Computed values

orthorhombic Fe₂SnBi₃O₈ in Ama2 by PBE+U → largest local spin magnetic moment μ_spin 4.300 μB
orthorhombic Li₂FeO₃ in Cmc2₁, +2% equibiaxial strain in (100) by PBEsol0 → net magnetic moment μ 0.00 μB/atom
hexagonal ordered Ge₀.₅Si₀.₅O₂ in P-6m2 by DFT (PBEsol) → volume 19.3 Å³/atom
tetragonal hafnium(IV) oxide (HfO₂) in P4₂/nmc, -0.5% [001] uniaxial strain by DFT (PBE) → volume 11.2 Å³/atom; vs measured: unstrained HfO2 (P21/c): volume = 11.53 Å³/atom (diffraction)